orthorhombic CdZn4S3Te2 (#44)
functional: HSE06 hybrid DFT
lattice constant a: 4.088 Å
cell parameter along the b axis: 4.123 Å
c-axis length: 28.97 Å
ρ: 4.934 g/cm³
nearest-neighbor distance averaged over all atoms: 2.459 Å
smallest interatomic separation: 2.395 Å

monoclinic KBa2BiO (#10)
functional: r2SCAN meta-GGA
lattice constant a: 5.328 Å
cell parameter along the b axis: 5.438 Å
c-axis length: 5.436 Å

rhombohedral MnFeBr4 (#166), selenium replacing bromine (Se_Br) (next to 3 Mn), 1 in 16
functional: r2SCAN+rVV10
lattice constant a: 3.757 Å
c-axis length: 37.50 Å
avg. dopant–NN distance (3 neighbors): 2.525 Å
change in cell volume per atom: -0.571 %

monoclinic Cd6S5Se (#8)
functional: r2SCAN meta-GGA
lattice constant a: 15.46 Å
cell parameter along the b axis: 4.197 Å
c-axis length: 9.971 Å
ρ: 4.859 g/cm³
nearest-neighbor distance averaged over all atoms: 2.554 Å
conventional unit cell angle β: 105.2 degrees

rhombohedral CsReF6 (#148)
functional: DFT (PBEsol)
lattice constant a: 8.045 Å
c-axis length: 8.049 Å
ρ: 4.782 g/cm³
nearest-neighbor distance averaged over all atoms: 2.046 Å
smallest interatomic separation: 1.893 Å
expt.: a = 7.853, c = 8.14 Å (diffraction)

orthorhombic NbMoSSe3 (#25)
functional: r2SCAN+D3(BJ)
lattice constant a: 3.357 Å
cell parameter along the b axis: 12.68 Å
c-axis length: 5.807 Å

γ-GaSe, tantalum replacing selenium (Ta_Se) (site 1 of 2), 12.5% Ta
functional: rev-vdW-DF2
lattice constant a: 3.834 Å
c-axis length: 22.21 Å
avg. dopant–NN distance (3 neighbors): 2.679 Å
change in cell volume per atom: -5.421 %

tetragonal Sr2Ir2GaSi (#99)
functional: r2SCAN meta-GGA
lattice constant a: 4.242 Å
c-axis length: 7.754 Å

trigonal In2AlP3 (#156)
functional: r2SCAN meta-GGA
lattice constant a: 4.073 Å
c-axis length: 19.98 Å

tetragonal UCo5Si3 (#123)
functional: DFT (PBEsol)
lattice constant a: 3.845 Å
c-axis length: 7.550 Å

tetragonal Fr3LuF6 (#87)
functional: DFT (PBEsol)
lattice constant a: 6.869 Å
c-axis length: 10.10 Å

monoclinic HgZnTe2 (#3), lithium replacing zinc (Li_Zn) (site 2 of 2), 1 in 6
functional: r2SCAN meta-GGA
lattice constant a: 6.328 Å
cell parameter along the b axis: 6.330 Å
c-axis length: 10.01 Å
avg. dopant–NN distance (4 neighbors): 2.695 Å
change in cell volume per atom: -0.048 %

hexagonal Pt2Si3 (#194), nickel replacing platinum (Ni_Pt), 1 in 16
functional: r2SCAN meta-GGA
lattice constant a: 3.893 Å
c-axis length: 11.97 Å
avg. dopant–NN distance (8 neighbors): 2.405 Å
change in cell volume per atom: -1.183 %

trigonal MnSb2O6 (#162)
functional: r2SCAN meta-GGA
lattice constant a: 5.216 Å
c-axis length: 4.639 Å
ρ: 5.992 g/cm³
nearest-neighbor distance averaged over all atoms: 2.022 Å
smallest interatomic separation: 1.994 Å
expt.: a = 5.207, c = 4.663 Å (298 K, diffraction)

orthorhombic WMoS2Te2 (#25), iron replacing molybdenum (Fe_Mo) (10-fold site), 1 in 4
functional: r2SCAN+rVV10
lattice constant a: 3.337 Å
cell parameter along the b axis: 13.42 Å
c-axis length: 5.848 Å
avg. dopant–NN distance (2 neighbors): 2.207 Å
change in cell volume per atom: -0.651 %

Ta2WMoS8 (P3m1)
functional: r2SCAN+rVV10
lattice constant a: 3.249 Å
c-axis length: 24.70 Å

trigonal BaGa2Ge2 (#164)
functional: r2SCAN meta-GGA
lattice constant a: 4.299 Å
c-axis length: 7.756 Å
ρ: 5.644 g/cm³
nearest-neighbor distance averaged over all atoms: 2.717 Å
smallest interatomic separation: 2.564 Å

rhombohedral Ge13Si (#146), aluminum replacing germanium (Al_Ge) (site 5 of 5), 1 in 52
functional: r2SCAN meta-GGA
lattice constant a: 10.59 Å
c-axis length: 9.800 Å
avg. dopant–NN distance (4 neighbors): 2.452 Å
change in cell volume per atom: 0.206 %

CoPt8 (I4/mmm)
functional: DFT (PBEsol)
lattice constant a: 8.241 Å
c-axis length: 3.872 Å
ρ: 20.45 g/cm³
nearest-neighbor distance averaged over all atoms: 2.697 Å
Pt–neighbour distance averaged over the 12 closest atoms: 2.749 Å

AuAg5 (Pm)
functional: DFT (PBEsol)
lattice constant a: 2.876 Å
cell parameter along the b axis: 4.724 Å
c-axis length: 7.545 Å
ρ: 12.14 g/cm³
nearest-neighbor distance averaged over all atoms: 2.848 Å
Au–neighbour distance averaged over the 12 closest atoms: 2.877 Å

tetragonal MgV2O4 (#141), hafnium replacing vanadium (Hf_V), 1 in 8
functional: r2SCAN meta-GGA
lattice constant a: 5.959 Å
c-axis length: 8.558 Å
avg. dopant–NN distance (6 neighbors): 2.077 Å
change in cell volume per atom: 3.388 %

orthorhombic Pb6Se5Te (#47), bromine replacing selenium (Br_Se) (site 2 of 3), 1 in 20
functional: r2SCAN meta-GGA
lattice constant a: 4.420 Å
cell parameter along the b axis: 6.274 Å
c-axis length: 13.26 Å
avg. dopant–NN distance (6 neighbors): 3.291 Å
change in cell volume per atom: 0.699 %

tetragonal TaW6Al (#123), germanium replacing aluminum (Ge_Al), 1 in 4
functional: r2SCAN meta-GGA
lattice constant a: 4.486 Å
c-axis length: 6.357 Å
avg. dopant–NN distance (8 neighbors): 2.750 Å
change in cell volume per atom: -0.047 %

trigonal Ni2In3 (#164), antimony replacing nickel (Sb_Ni), 1 in 12
functional: r2SCAN meta-GGA
lattice constant a: 4.462 Å
c-axis length: 5.344 Å
avg. dopant–NN distance (11 neighbors): 2.915 Å
change in cell volume per atom: 4.743 %

InGaN2 (Pm), Zn substituting for Ga (site 2 of 3), 1 in 6
functional: r2SCAN meta-GGA
lattice constant a: 5.801 Å
cell parameter along the b axis: 3.358 Å
c-axis length: 8.295 Å
avg. dopant–NN distance (4 neighbors): 2.038 Å
change in cell volume per atom: 0.287 %

Ba3LaTi4O12 (P4/mmm), Hf substituting for Ba (site 2 of 3), 1 in 6
functional: r2SCAN meta-GGA
lattice constant a: 5.629 Å
c-axis length: 7.945 Å
change in cell volume per atom: -0.030 %

monoclinic BaPt3 (#12)
functional: r2SCAN meta-GGA
lattice constant a: 9.731 Å
cell parameter along the b axis: 5.618 Å
c-axis length: 9.501 Å

rhombohedral In6AlP5Sb2 (#160), sulfur replacing phosphorus (S_P) (site 2 of 5), 5% S
functional: r2SCAN meta-GGA
lattice constant a: 4.276 Å
c-axis length: 73.28 Å
change in cell volume per atom: 0.548 %

La2RhSi3 (P6/mmm), Ge substituting for Si, 1 in 12
functional: r2SCAN meta-GGA
lattice constant a: 8.312 Å
c-axis length: 4.368 Å
avg. dopant–NN distance (3 neighbors): 2.455 Å
change in cell volume per atom: 0.436 %

trigonal Ti2NbAl3 (#164)
functional: DFT (PBEsol)
lattice constant a: 4.504 Å
c-axis length: 5.482 Å
ρ: 4.648 g/cm³
nearest-neighbor distance averaged over all atoms: 2.664 Å
smallest interatomic separation: 2.626 Å

RbK3Cu2As2 (Pm), Ag substituting for Cu, 1 in 8
functional: r2SCAN meta-GGA
lattice constant a: 6.202 Å
cell parameter along the b axis: 5.923 Å
c-axis length: 6.539 Å
avg. dopant–NN distance (2 neighbors): 2.507 Å
change in cell volume per atom: 0.911 %

monoclinic ZrTiN (#12)
functional: r2SCAN meta-GGA
lattice constant a: 11.34 Å
cell parameter along the b axis: 3.148 Å
c-axis length: 5.417 Å
ρ: 5.885 g/cm³
nearest-neighbor distance averaged over all atoms: 2.136 Å
conventional unit cell angle β: 116.7 degrees